Calculated properties

SnGeSe₂ [P2₁/c, #14]
functional: HISS
calculated band gap: 1.47 eV

CsCl-type LaIn [Pm-3m, #221]
functional: LDA (VWN)
calculated band gap: 0.00 eV

Li2Ba2BiSb [Imma]
functional: LAK
calculated band gap: 0.42 eV

HfCoNiZn [F-43m, #216]
functional: HSE06 hybrid DFT
calculated band gap: 0.00 eV

cesium zirconium chloride [Fm-3m, #225]
functional: HSEsol
calculated band gap: 5.03 eV
observed: Cs2ZrCl6 (Fm-3m): optical gap 4.77 eV (nanostructure, UV-visible absorption onset)

Au₂Cl₃F [C2, #5]
functional: r2SCAN+D3(BJ)
calculated band gap: 0.32 eV

Mg₂Zn₂Te₃Se [Pm, #6]
functional: MN12-SX
calculated band gap: 2.44 eV

Sc₃AlN₄ (001) [Pmmn, #59], d_slab = 12.3 Å
functional: HSE06 hybrid DFT
calculated band gap: 1.58 eV

In₂AuCoSb₂ [R-3m, #166]
functional: TM
calculated band gap: 0.00 eV

Sc₂SeS [R3m, #160]
functional: r2SCAN+rVV10
calculated band gap: 0.00 eV

AgSbSe [Pnma], (010) surface, 6.4 Å film
functional: DFT-LDA
calculated band gap: 0.71 eV

Ba2Pt6GeAs [R-3m], (11-20) surface, 6.7 Å film
functional: r2SCAN meta-GGA
calculated band gap: 0.00 eV

Na₂Ta₂SeS₃ (11-20) [P3m1, #156], d_slab = 5.1 Å
functional: HSE06 hybrid DFT
calculated band gap: 0.00 eV

HfSeH₂ [R-3m, #166]
functional: rev-vdW-DF2
calculated band gap: 0.77 eV

La4GaSb [C2/c], (100) surface, 4.1 Å film
functional: HSE06 hybrid DFT
calculated band gap: 0.00 eV

MnFe2CoNi2 [P4/mmm], (110) surface, 6.9 Å film
functional: r2SCAN meta-GGA
calculated band gap: 0.00 eV

D019 Fe₃Ga (10-10), d_slab = 13.2 Å
functional: HSE06 hybrid DFT
calculated band gap: 0.00 eV

YAgAl4Ge2 [R-3m], (10-10) surface, 4.9 Å film
functional: r2SCAN meta-GGA
calculated band gap: 0.00 eV

Zr₃SiO (100) [Cmcm, #63], d_slab = 5.2 Å
functional: r2SCAN meta-GGA
calculated band gap: 0.00 eV

MgZnIn (11-20) [P-6m2, #187], d_slab = 11.6 Å
functional: r2SCAN meta-GGA
calculated band gap: 0.00 eV

Rb2PtC6N6 [P-31m]
functional: DFT (PBEsol)
calculated band gap: 5.77 eV

Zr₂ZnAl (100) [I4/mmm, #139], d_slab = 4.3 Å
functional: DFT (PBEsol)
calculated band gap: 0.00 eV

ScBi₃O₆ (010) [P2₁/c, #14], d_slab = 6.2 Å
functional: r2SCAN+rVV10
calculated band gap: 2.52 eV

manganese antimonate (11-20) [P-31m, #162], d_slab = 5.2 Å
functional: r2SCAN meta-GGA
remark: doubtful: the gap is so narrow that the bands may be crossed or inverted
calculated band gap: 0.07 eV
observed: MnSb2O6 (P321): band gap 1.78 eV (nanostructure, photoacoustic spectroscopy)